Computed values

| crystal | symmetry | case | theory | remark | result | experiment |
|---|---|---|---|---|---|---|
| Co₂CuSn₄ | R3̄m, #166 | - | SevenNet-0 (machine-learned potential) | - | average volume per atom 19 Å^3/atom | - |
| Sb₃AsTe₃ | C2/m, #12 | neutral Va_Sb center (site 2 of 3), 42-atom host supercell, chemical potentials taken from the elemental phases | rVV10 | - | E_f 0.9 eV | - |
| Nb5Ge3 | P63/mcm | neutral O interstitial, 32-atom cell | DFT-LDA | - | D(E) averaged from about 0.4 eV below to about 0.4 eV above E_F 0.627 states/eV per atom | - |
| (101̄0) La₆AlTe₂ surface | P6̄2m, #189 | 22.4-Å-thick slab | r2SCAN+D3(BJ)-ATM | - | γ_surf 0.8 J m⁻² | - |
| (101̄0) ordered ScTe₀.₅Se₀.₅ surface | R3̄m, #166 | 11.4-Å-thick slab | r2SCAN meta-GGA | - | D(E) averaged from about 0.2 eV below to about 0.2 eV above E_F 0.704 states/eV per atom | - |
| Na₂ScCrO₄ | P2/m, #10 | neutral Va_O center (3-fold site), 32-atom host supercell, chemical potentials taken from the elemental phases | DFT-LDA | doubtful: it includes the strain energy of another functional's geometry | E_f 6.1 eV | - |
| AuCuNi₃Sn₂ | P1, #1 | neutral Va_Cu center, 35-atom host supercell, chemical potentials taken from the elemental phases | PET-MAD-S 1.6 (machine-learned potential) | - | E_f 0.8 eV | - |
| lutetium sesquitelluride (Lu₂Te₃) | Fddd, #70 | (001)-oriented surface, 12.6-Å-thick slab | SOGGA | - | IP 4.9 eV | - |
| HgZn2S2Se | P3m1 | (11-20) surface, 7.9 Å film | HSE06 hybrid DFT | - | IP 6.4 eV | - |
| (101̄0) Pt₂PdTe₆ surface | P3̄1m, #162 | 12.1-Å-thick slab | r2SCAN+SOC | - | workfunction 4.9 eV | - |
| CoSi₄ | P3₁21, #152 | neutral Va_Si center (site 2 of 3), Si-rich environment, 30 atoms per supercell | HSE06 hybrid DFT | doubtful: it includes the strain energy of another functional's geometry | E_f 1.9 eV | - |
| Y₂CuGa | - | (110) slab, thickness ≈ 7 Å, Au substituted for the outermost Ga | SOGGA | - | workfunction 3.3 eV | - |
| (112̄0) InAl₂P₂Sb surface | P3m1, #156 | 8.1-Å-thick slab | HSE12 | - | theoretical minimum vertical band gap 1.875 eV | - |
| (110) MnFe₂Ni₃ surface | Amm2, #38 | 6.1-Å-thick slab | HSE06 hybrid DFT | - | D(E) averaged from about 0.2 eV below to about 0.2 eV above E_F 0.179 states/eV per atom; electron spin polarization in an energy window around E_F 8.14 %; largest single-site spin moment (m_max) 4.092 μ_B | - |
| Li₅RuO₄ | C2/m, #12 | - | HSE06 hybrid DFT | - | mean interatomic distance between lithium and its 4 nearest neighbouring atoms 1.972 angstrom | - |
| InGeTe₃ | R3̄, #148 | - | HSEsol | doubtful | harmonic average of the effective mass of holes over crystal directions 0.571 m_e | - |
| (010) InAuAs₂ surface | C2/m, #12 | 3.7-Å-thick slab | HSE06 hybrid DFT | doubtful: it includes the strain energy of another functional's geometry | γ_surf 0.4 J m⁻² | - |
| MgHfPt2SbAs | Fdd2 | - | optB88-vdW | doubtful: it includes the strain energy of another functional's geometry | formation energy -0.8 eV atom⁻¹ | - |
| ScAsTe | P4/nmm | Si substituting for As, 1 in 8 | r2SCAN meta-GGA | - | D(E) averaged from about 0.4 eV below to about 0.4 eV above E_F 0.301 states/eV per atom | - |
| alpha-germanium(II) selenide | - | Fe_Ge center, 1 of 16 replaced | GW (G0W0 from r2SCAN) | - | theoretical widest band gap in the vicinity of the Fermi level 1.323 eV; theoretical energy gap between occupied and unoccupied states 1.323 eV | undoped GeSe (Pnma): band gap = 1.08 eV (powder, optical reflectance) |
| TiBr₂I | Amm2, #38 | neutral Iᵢ center, 32 atoms per supercell | r2SCAN+D3(BJ) | - | largest host-atom relaxation distance 1.736 angstrom | - |
| CdPbP₂ | I4̄2d, #122 | - | optB88-vdW | - | elastic tensor component C44 31.25 GPa; highest zone-center phonon frequency of the computed cell 295.2 cm⁻¹; VRH Poisson's ratio 0.301; longitudinal sound velocity v_l (polycrystalline) 3.799 km/s; polycrystalline transverse sound velocity 2.026 km/s; Θ_D (elastic) 221.0 K | - |
| orthorhombic ruthenium diboride | - | C_B center, 1 of 16 replaced | HISS | - | D(E) averaged from about 0.4 eV below to about 0.4 eV above E_F 0.160 states/eV per atom | - |
| alpha-silver aluminium oxide | - | Ni_Al center, 1 of 7 replaced | r2SCAN meta-GGA | - | ΔE_sub 5.8 eV | - |